Simulation summary

formula, symmetry, case, theory, result, experiment
SnSi7 (tin silicide), Pm, biaxially strained by +1.5% in the (100) plane, r2SCAN, theoretical smallest direct gap 0.265 eV, -
SnSi7C8, Pm, -, PET-OMAD-S (machine-learned potential), shear modulus (Hill average) 152.6 GPa; Young's modulus (Hill average) 365.4 GPa; Poisson's ratio (Hill average) 0.197; Vickers hardness (empirical estimate) 23.05 GPa; longitudinal speed of sound in a polycrystal 10.20 km/s; transverse speed of sound in a polycrystal 6.268 km/s, -
V, Im-3m, -, LDA, bulk modulus 210 GPa, bulk modulus 158 GPa
zinc-blende GaP, F-43m, -1% strain applied along the [110] axis, PBEsol, "hole mass (harmonic mean over directions) 0.224 m_e; energy relative to the unstrained cell 0.883 meV/atom; uniaxial stress, positive in tension -1.409 GPa", "unstrained GaP (sphalerite, F-43m): hole mass 0.67 m_e"
Ga4PN3, P-43m, -, HSE06, theoretical smallest direct gap 0.688 eV, -
Mo3P (molybdenum phosphide), I-42m, -2.25% strain applied along the [001] axis, PBEsol, mean transverse strain 0.730 %, -
In5AlP6 (indium aluminum phosphide), P-4m2, -, HSE06@PBE, theoretical smallest direct gap 1.429 eV, -
Si2CSn, Pmm2, -, PBE, longest distance from C to its first shell of neighbours 1.916 Å, -
Sn2GeSi3N8, Pm, -2.4% uniaxial strain along [001], PBE, lattice constant a 8.140 Å; lattice constant b 3.120 Å; lattice constant c 7.979 Å; density 4.688 g/cm³; mean distance to the nearest neighbour 1.801 Å; shortest distance from Sn to its first shell of neighbours 1.997 Å, -
intermetallic InGaBi2, R3m, -, LAK, density of states within about 0.2 eV of the Fermi level 0.113 states/eV per atom, -
TmAgGe, P-62m, "-4.5% biaxial strain in the (0001) plane, other dimensions held", MACE-MPA-0 (machine-learned potential), "energy relative to the unstrained cell 58.89 meV/atom; mean in-plane stress, positive in tension -11.61 GPa", -
CdGeBr6, R3, -, LDA, theoretical band gap 1.1 eV, -
Pb3ZnS4 (lead zinc sulfide), R-3m, under an applied pressure of 0.5 GPa, MACE-MPA-0+D3(BJ) (machine-learned potential), volume 23 Å³/atom, -
intermetallic ZrCu, P4/nmm, -, PBEsol, "density of states within about 0.2 eV of the Fermi level 0.591 states/eV per atom; mean Fermi velocity 4.728 10⁵ m/s; Drude plasma energy (mean over directions) 5.041 eV; Drude plasma energy (in the basal plane) 5.277 eV; Drude plasma energy (along c) 4.533 eV; resistivity times mean free path, ρλ (mean over directions) 10.41 10⁻¹⁶ Ω m²", -
face-centered cubic Ni, -, -, PBE, bulk modulus 199 GPa, bulk modulus 180 GPa (fcc)
W3MoS8, Imm2, "-3% biaxial strain in the (010) plane, other dimensions held", PBE, theoretical band gap 0.9 eV, "Mo0.25W0.75S2 (alloy, P63/mmc): band gap 2.27 eV (1 layer, 300 K, scanning tunnelling spectroscopy)"
Sn3SSe2, Immm, -, r2SCAN, shear modulus (Hill average) 30.10 GPa; Young's modulus (Hill average) 76.19 GPa; Poisson's ratio (Hill average) 0.266; longitudinal speed of sound in a polycrystal 4.057 km/s; transverse speed of sound in a polycrystal 2.292 km/s; elastic Debye temperature 254.9 K, -
Sb2S3, R-3m, biaxially strained by +0.75% in the (0001) plane, PBE+D3(BJ), volume 24 Å³/atom, unstrained Sb2S3 (Pnma): volume 24.37 Å³/atom (diffraction)
MnTiO3-I, -, at the lattice parameters of ZnTiO3, WC, largest spin moment on one atom 4.324 μB, "unstrained MnTiO3 (R-3): ordered moment 4.55 μB (powder, for Mn, 4.2 K, neutron diffraction)"
Sr3ZrHf2O9 (strontium zirconium hafnium oxide), P4/mmm, biaxially strained by +1.5% in the (001) plane, PBEsol, strain normal to the (001) plane -0.600 %, -
Fe3Co3Pb2C2 (iron cobalt lead carbide), P-4m2, -, PBEsol, volume 11 Å³/atom, -
CuInAl, Amm2, +1.5% uniaxial strain along [100], PBE, lattice constant a 9.184 Å; lattice constant b 5.107 Å; lattice constant c 9.074 Å; density 6.410 g/cm³; mean distance to the nearest neighbour 2.667 Å; shortest distance from Cu to its first shell of neighbours 2.553 Å, -
rock-salt SnTe, Fm-3m, at 6 GPa, SevenNet-l3i5 (machine-learned potential), volume 29 Å³/atom, SnTe (Fm-3m) at ambient pressure: volume 31.45 Å³/atom (diffraction)
WMoSe2Te2, P3m1, "(0001) plane strained biaxially by +2.25%, remaining dimensions unchanged", r2SCAN, hole mass (harmonic mean over directions) 0.857 m_e, -